[r2SCAN] (100)-oriented triclinic Pd₈SnAs₂ surface (space group P1̄), film thickness 4.5 Å: electron work function = 4.70 eV
[rSCAN] orthorhombic SrCaZr₂O₆ (space group Pmn2₁): onset energy of strong light absorption (abs. coeff. 10/μm) = 4.831 eV, spectral reflectance at 589 nm = 12.84 %, n(589 nm) = 2.117, optical extinction coefficient at a wavelength of 589 nm = 0.000, n(193 nm) = 2.461, optical extinction coefficient at a wavelength of 193 nm = 1.111
[PBEsol] chalcopyrite AgInS2 (space group I-42d), Ga substituting for Ag, 1 in 8: calculated HOMO-LUMO gap = 0.000 eV
[r2SCAN+rVV10] hexagonal KCrO₂ (potassium chromite) (space group P6₃/mmc) (remark: not the ground state): net magnetization = 0.75 μ_B/atom
[HSE06] La2Pt3As (space group Fmmm): electronic density of states near the Fermi level (within about 0.4 eV) = 0.351 states/eV per atom
[BEEF-vdW] tetragonal Sr₄Zn (space group I4/m) (remark: doubtful: it includes the strain energy of another functional's geometry): formation energy from the elements = -0.08 eV atom⁻¹
[BEEF-vdW] Mg₃Bi₂ (trimagnesium dibismuthide), (0001)-oriented film, thickness ~14 Å, As replacing the outermost Bi atoms: ionisation energy = 5.53 eV
[r2SCAN+rVV10] trigonal GeSeTe (space group P3m1), freestanding sheet, 1 layer thick (remark: doubtful: it includes the strain energy of another functional's geometry): formation energy from the elements = 0.07 eV atom⁻¹
[HSE06] (100)-oriented orthorhombic Sc₂InN₃ surface (space group Pmmn), film thickness 9.6 Å: calculated lowest direct band-gap energy E_dir = 0.991 eV
[MACE-MPA-0 (machine-learned potential)] rhombohedral SrMo₆S₈ (space group R3̄): formation energy from the elements = -0.90 eV atom⁻¹
[PBEsol] tetragonal CeTiGe (space group P4/nmm): cell length a = 3.999 Å, lattice constant c = 7.734 Å, ρ = 6.998 g/cm^3, average distance from each atom to its closest neighbor = 2.786 Å, closest atom–atom distance = 2.682 Å [experiment: a = 4.128, c = 7.908 Å (powder X-ray diffraction)]
[r2SCAN] (010)-oriented orthorhombic Hf₂ZrCoCu₂Al₃ surface (space group Amm2), film thickness 5.6 Å: average distance from each atom to its closest neighbor = 2.458 Å, film thickness measured between the outermost atomic centers = 4.204 Å, closest atom–atom distance = 2.390 Å
[PBEsol] trigonal Hf₆BGe₂ (space group P31m), neutral missing Hf atom (v_{Hf}) (11-fold site), cell size N_atoms = 27: electronic density of states near the Fermi level (within about 0.4 eV) = 0.754 states/eV per atom
[r2SCAN] trigonal Sc₂Se (space group P3̄m1): cell length a = 3.638 Å, lattice constant c = 5.963 Å
[PET-MAD-S 1.6 (machine-learned potential)] tetragonal La₂Ir₄CuAs₃ (space group P4̄m2), neutral As on the Ir site (As_{Ir}) (site 2 of 3), relative to the pure elements, supercell of 40 atoms: energy of formation = 1.56 eV
[LDA] (112̄0)-oriented trigonal Ta₂CN surface (space group P3m1), film thickness 6.5 Å (remark: doubtful: it includes the strain energy of another functional's geometry): E_surf = 2.03 J/m^2
[PBEsol] rhombohedral HfTi₃VN₅ (space group R3m): electronic density of states near the Fermi level (within about 0.4 eV) = 0.473 states/eV per atom
[evGW@r2SCAN] orthorhombic beryllium silicon nitride, Se on the Be site (Se_{Be}), site fraction 1/8: calculated width of the largest electronic gap close to EF = 3.577 eV, calculated HOMO-LUMO gap = 3.577 eV
[optB86b-vdW] ilmenite-type calcium metastannate, Nb on the Sn site (Nb_{Sn}), site fraction 1/8 (remark: doubtful: it includes the strain energy of another functional's geometry): substitutional energy = -2.24 eV
[r2SCAN] triclinic Sc₂Te₃ (scandium sesquitelluride) (space group P1̄), neutral missing Sc atom (v_{Sc}) (site 1 of 2), tellurium-rich, 30 atoms/cell: energy of formation = 1.13 eV
[PBEsol] monoclinic RuSnSe (space group P2₁/c) (remark: without LO-TO splitting): highest phonon wavenumber at q = 0 (without LO–TO splitting) = 282 cm⁻¹
[PBEsol] monoclinic In₂Al₅P₃Sb₄ (space group Cm), neutral missing Sb atom (v_{Sb}) (site 2 of 4), relative to the pure elements, supercell of 42 atoms: energy of formation = 2.90 eV
[HSE06] (001)-oriented monoclinic Ta₃Mo surface (space group P2₁/m), film thickness 11.0 Å (remark: doubtful: it includes the strain energy of another functional's geometry): E_surf = 3.02 J/m^2
[r2SCAN+SOC] tetragonal AuAg₃ (space group I4/mmm), In on the Au site (In_{Au}), site fraction 1/8: electronic density of states near the Fermi level (within about 0.4 eV) = 0.262 states/eV per atom
[rVV10] monoclinic Hf₂ZrSnS₈ (space group C2/m), freestanding sheet, 3L: electron band mass = 0.37 m0
[r2SCAN] (100)-oriented tetragonal Ti₂PdNi₂ surface (space group P4/mbm), film thickness 6.7 Å: E_surf = 2.38 J/m^2
[PET-OMat-S+D3(BJ) (machine-learned potential)] Ga2PSb (space group P1), Al substituting for Ga (site 4 of 6), 1 in 12: substitutional energy = -0.15 eV
[r2SCAN] güggenite (MgCu₂O₃), Na on the Mg site (Na_{Mg}), site fraction 1/8 (remark: doubtful: the cells may be in different spin or electronic states, so their differences needn't come from the stated change): electronic density of states near the Fermi level (within about 0.4 eV) = 0.309 states/eV per atom
[r2SCAN] Pd₂Al, (001)-oriented film, approximately 15 Å thick (remark: doubtful): electronic density of states near the Fermi level (within about 0.2 eV) = 0.339 states/eV per atom
[r2SCAN+D3(BJ)] trigonal Pt₅S₈Se₂ (space group P3̄m1), Sb on the Se site (Sb_{Se}), site fraction 1/6: cell length a = 3.600 Å, lattice constant c = 25.00 Å, average distance from the dopant site to its 3 nearest neighbors = 2.617 Å, ΔV_atom/V_atom = -1.811 %
[PBEsol] tetragonal Ca₃Ag₂Zn (space group P4/mmm) (remark: without LO-TO splitting): highest phonon wavenumber at q = 0 (without LO–TO splitting) = 172 cm⁻¹
[PET-OMat-S (machine-learned potential)] tetragonal ZrCoSi (space group P4/nmm), Al on the Si site (Al_{Si}), site fraction 1/8: substitutional energy = 1.34 eV